DFT results

Task: estimate the HSE06+D3 result for ZrI2 [P6_3/mmc].
Answer: net magnetic moment μ 0.00 μ_B/atom

Task: estimate the r2SCAN meta-GGA result for AgZnScTe3 [R3m].
Answer: ρ 5.72 g/cm³, E_hull (compound itself excluded from the hull) 27 meV atom⁻¹ and cohesive energy of the solid 3.32 eV atom⁻¹

Q: What does r2SCAN+rVV10 give for Na2Ca2N [R-3m]?
A: The ρ is 1.63 g/cm³, the E_hull (compound itself excluded from the hull) is 10 meV atom⁻¹, the cohesive energy of the solid is 2.85 eV atom⁻¹ and the total DOS at the Fermi energy is 0.34 per eV per atom.

Q: What does r2SCAN+rVV10 give for SiSeS [Pmmn]?
A: The bulk modulus B0 is 35 GPa.

Task: estimate the r2SCAN+rVV10, with independent particles result for Ta2W3Ge2Si8 [I4/mmm].
Answer: film extinction coefficient at 365 nm 2.46 and n_film(365 nm) 3.96

Task: estimate the r2SCAN+U result for Mg3VO4 [R-3m].
Answer: largest atomic magnetic moment 2.17 μ_B, magnetization 0.00 T and magnetic energy difference ΔE = E_other − EFM (lowest-energy other order) -280 meV per magnetic atom

Task: estimate the r2SCAN with independent particles and r2SCANh's gap, at 589 nm result for ZrTiTa4O8N4 [P-1] (gap: own, wavelength: 589, thickness: 500).
Answer: index of refraction at λ = 589 nm (if hν is below the direct bandgap) 2.68 and birefringence at 589 nm (if below the direct band gap) 0.140

Task: estimate the DD-RSH-CAM with spin-orbit coupling result for BeSiAs2 [P-4m2].
Answer: theoretical VBM–CBM gap 1.20 eV

Task: estimate the r2SCAN meta-GGA result for Mn4FeGe3 [P-31m].
Answer: E_f -0.18 eV atom⁻¹

Q: What does r2SCAN+rVV10 give for In2Se [P-3m1]?
A: The net magnetic moment μ is 0.00 μ_B/atom.

Task: estimate the r2SCAN meta-GGA result for SrLaVMoO6 [P21].
Answer: V/N 12.3 Å3/atom

Q: What does r2SCAN meta-GGA give for AgScSe2 [P-3m1]?
A: The ρ is 5.91 g/cm³, the E_hull (compound itself excluded from the hull) is -1 meV atom⁻¹ and the cohesive energy of the solid is 4.27 eV atom⁻¹.
In experiments on AgScSe2 (orthorhombic, AgErSe2 type, P212121), the density is 5.33 g/cm³ (X-ray density).

Task: estimate the r2SCAN meta-GGA result for CsMo3S3 [P6_3/m].
Answer: ρ 5.05 g/cm³, E_hull (compound itself excluded from the hull) -64 meV atom⁻¹ and cohesive energy of the solid 4.75 eV atom⁻¹

Task: estimate the r2SCAN+U+rVV10 result for inverse spinel NiGa2O4 [Imma].
Answer: bulk modulus B0 216 GPa

Task: estimate the r2SCAN+rVV10 result for InGeTe2 (031) [P2_1/c].
Answer: work function Φ 4.58 eV

Task: estimate the r2SCAN+U result for TlPbCuSiO4 [P-1].
Answer: net magnetic moment μ 0.00 μ_B/atom

Q: What does r2SCAN meta-GGA give for CoNiP6 (010) [C2/m] (treated as non-magnetic)?
A: The work function Φ is 5.29 eV.

Task: estimate the r2SCAN+rVV10 result for MgZnSi2P4 [I-4].
Answer: theoretical direct band gap 1.54 eV

Task: estimate the r2SCAN meta-GGA result for YScTe2Se2 [P-1].
Answer: net magnetic moment μ 0.00 μ_B/atom

Task: estimate the r2SCAN meta-GGA result for Nb5MoInSn [Pmm2].
Answer: shear modulus 40 GPa and Young's modulus of elasticity 110 GPa

Task: estimate the Boltzmann equation in PET-MAD, on a structure that the potential relaxed and DFT didn't result for Cu3NbS4 [P-43m] (temperature: 300).
Answer: off-diagonal fraction κOD/κL at 300 K (phonon Boltzmann transport, MLFF) 3.43 %, four-phonon scattering rate normalized to the total rate for heat-carrying phonons at 300 K (BTE with MLP force constants) 9.2 %, thermal-conductivity-weighted median phonon mean free path at 300 K from the BTE with a machine-learning interatomic potential 53.8 nm, phonon thermal conductivity along a at 300 K from the BTE with MLIP force constants 3.67 W/(m K), bb component of the lattice thermal conductivity tensor at 300 K (BTE with MLIP force constants) 3.67 W/(m K) and c-axis phonon thermal conductivity κph at T = 300 K (Boltzmann transport equation, MLFF) 3.67 W/(m K)
In the lab, Cu3NbS4 (P-43m) shows a thermal conductivity of 2.71 W/(m K) (polycrystal, 323 K, laser flash).

Q: What does r2SCAN+rVV10, from the optical spectrum give for Rb3Cu5Se5 [P4/nmm]?
A: The free-carrier plasma energy is 2.21 eV.

Q: What does HSE06 hybrid DFT give for HgCd2ZnSb4 [P21]?
A: The theoretical VBM–CBM gap is 0.30 eV.

Task: estimate the HSE06 hybrid DFT result for TlAgGeTe3 [P4/mcc].
Answer: theoretical direct band gap 0.90 eV